DFT results

Compound  Symmetry  Case  Method  Result  observed
Ba$_5$Sb$_2$OS  #123  -  HSE06  calculated minimum direct energy gap 1.162 eV  -
CdScAsSe  #160  -  PBEsol0  calculated minimum direct energy gap 3.383 eV  -
potassium barium strontium antimonide (K$_2$BaSrSb$_2$)  #115  -  HSE06  calculated minimum direct energy gap 1.832 eV; hole conductivity effective mass (directional harmonic mean) 1.143 m0  -
P$_2$Te$_5$  #43  -  TASK  calculated minimum direct energy gap 1.172 eV  -
zinc-blende GaSb  F-43m  -  HSE06  calculated minimum direct energy gap 0.771 eV  band gap = 0.81 eV (zincblende, 4 K)
zinc-blende CdS  F-43m  -  r2SCANh  calculated minimum direct energy gap 2.115 eV  band gap = 2.5 eV (cubic, 298 K)
indium gallium phosphide (InGa$_3$P$_4$)  #6  -  GW (G₀W₀@r2SCAN)  calculated minimum direct energy gap 1.981 eV  -
zinc telluride (ZnTe)  #160  -  HSE06  calculated minimum direct energy gap 2.246 eV  ZnTe (F-43m): band gap = 2.26 eV (298 K)
sodium platinum telluride (NaPt$_2$Te$_3$)  #166  -  evGW0@r2SCAN  calculated minimum direct energy gap 0.955 eV  -
YScGe2O7  C2  -  SCAN  calculated minimum direct energy gap 4.722 eV  -
orthorhombic Cd$_2$SnO$_4$  -  +2.25% uniaxial deformation along [001], cell otherwise fixed  r2SCAN+rVV10  calculated minimum direct energy gap 1.054 eV  -
MgTl2Se4  R-3m  on the lattice of MgIn2Se4  mTASK  calculated minimum direct energy gap 0.913 eV  -
AuGeTaO$_5$  #15  using the AgGeTaO$_5$ cell parameters  v2-sregTM  calculated minimum direct energy gap 1.160 eV  -
Mo$_3$Se$_3$S$_2$Te  #1  using the Hf$_3$Se$_3$S$_2$Te cell parameters  r2SCAN+rVV10  calculated minimum direct energy gap 0.594 eV  -
La$_2$CF$_2$  #164  -  HISS+SOC  calculated minimum direct energy gap 1.732 eV; hole conductivity effective mass (directional harmonic mean) 2.185 m0  -
SrSnN2  I-42d  in the unit cell of CaSnN2  HSE06  calculated minimum direct energy gap 2.874 eV  -